DFT results

trigonal Bi<sub>2</sub>TeSe (P3m1, No. 156) | GFN1-xTB (tight binding) | bulk modulus 63 GPa
hexagonal GaBP<sub>2</sub> (P-6m2, No. 187) | LDA | bulk modulus 56 GPa
tetragonal In<sub>3</sub>AsSb<sub>2</sub> (I-4m2, No. 119) | PET-OMAD-S (machine-learned potential) | bulk modulus 46 GPa
cubic tungsten triselenide (Pm-3m, No. 221) | PBEsol | bulk modulus 84 GPa
trigonal Ga<sub>3</sub>PAs<sub>2</sub> (P3m1, No. 156) | r2SCAN | bulk modulus 77 GPa
rock-salt HfN (Fm-3m) | r2SCAN | bulk modulus 292 GPa; vs experimental value: bulk modulus 306 GPa (rock salt, from single-crystal elastic constants)
ZrO2 (P42/nmc) | rigid-ion Morse (force field) (remark: doubtful: this method may have relaxed the cell to another structure than the given one) | bulk modulus 304 GPa; vs experimental value: ZrO2 (phase not stated): bulk modulus 212 GPa
ε-titanium hydride (I4/mmm, No. 139) | PBEsol | bulk modulus 151 GPa; vs experimental value: bulk modulus 142 GPa (powder, synchrotron X-ray diffraction to 90 GPa)
Au (Fm-3m) | PBE | bulk modulus 147 GPa; vs experimental value: bulk modulus 167 GPa
tetragonal lithium hydroxide (P4/nmm, No. 129) | MACE-MPA-0+D3(BJ) (machine-learned potential) | bulk modulus 31 GPa; vs experimental value: bulk modulus 11.4 GPa (neutron powder diffraction)
CoIrNiSi6 (P3m1) | MACE-MPA-0 (machine-learned potential) | bulk modulus 175 GPa
FePtNi6 (Cmcm) | PET-OMat-S (machine-learned potential) | bulk modulus 189 GPa
rhombohedral zinc metastannate (R-3, No. 148), fixed ZnGeO<sub>3</sub> cell | rigid-ion Morse (force field) | bulk modulus 325 GPa
trigonal Cd<sub>6</sub>Se<sub>5</sub>Te (P3m1, No. 156) | SevenNet-0 (machine-learned potential) | bulk modulus 42 GPa
trigonal InGa<sub>3</sub>Sb<sub>4</sub> (P3m1, No. 156) | PBE | bulk modulus 42 GPa
tetragonal Cs<sub>2</sub>TiBrI<sub>5</sub> (I4mm, No. 107) | PET-OMAD-S (machine-learned potential) | bulk modulus 12 GPa
rock-salt tin telluride (Fm-3m, No. 225) | PET-OMAD-S (machine-learned potential) | bulk modulus 44 GPa; vs experimental value: bulk modulus 43.3 GPa (cubic, single crystal, 250 K, from single-crystal elastic constants)
rhombohedral LaSc<sub>2</sub>BiO<sub>6</sub> (R3, No. 146) | PBEsol | bulk modulus 126 GPa
trigonal In<sub>2</sub>Al<sub>4</sub>AsPSb<sub>4</sub> (P3m1, No. 156) | PBE | bulk modulus 49 GPa
rhombohedral Hg<sub>5</sub>SSe<sub>2</sub>Te<sub>2</sub> (R3m, No. 160) | Stillinger-Weber (force field) | bulk modulus 49 GPa
PbCdPF (P4/nmm) | optB88-vdW | bulk modulus 57 GPa
tetragonal RhCuAl<sub>4</sub> (P4/mmm, No. 123) | PET-OMat-S (machine-learned potential) | bulk modulus 108 GPa
SiZrN2 (P4/mmm) | PET-OMAD-S (machine-learned potential) | bulk modulus 187 GPa
zinc-blende GaP (F-43m) | PBE | bulk modulus 73 GPa; vs experimental value: bulk modulus 89 GPa (cubic)
CdMnTi2O6 (R3) | MACE-MPA-0 (machine-learned potential) | bulk modulus 165 GPa
hexagonal YAgSi (P-62m, No. 189) | PBEsol | bulk modulus 101 GPa
LaMg2Al3 (P6/mmm), on the lattice of LaPd2Al3 | PBEsol | bulk modulus 111 GPa
rhombohedral ZnHfP<sub>2</sub> (R3m, No. 160) | PET-MAD-S 1.6 (machine-learned potential) | bulk modulus 70 GPa
cubic Ni<sub>4</sub>TiAl<sub>3</sub> (Im-3m, No. 229) | PBEsol | bulk modulus 175 GPa
monoclinic IrCu (C2/m, No. 12) | SevenNet-l3i5 (machine-learned potential) | bulk modulus 195 GPa
cubic W<sub>6</sub>PtAl (Pm-3, No. 200) | PET-OMAD-S (machine-learned potential) | bulk modulus 276 GPa
trigonal CdZn<sub>2</sub>S<sub>3</sub> (P3m1, No. 156) | PET-OMAD-S (machine-learned potential) | bulk modulus 69 GPa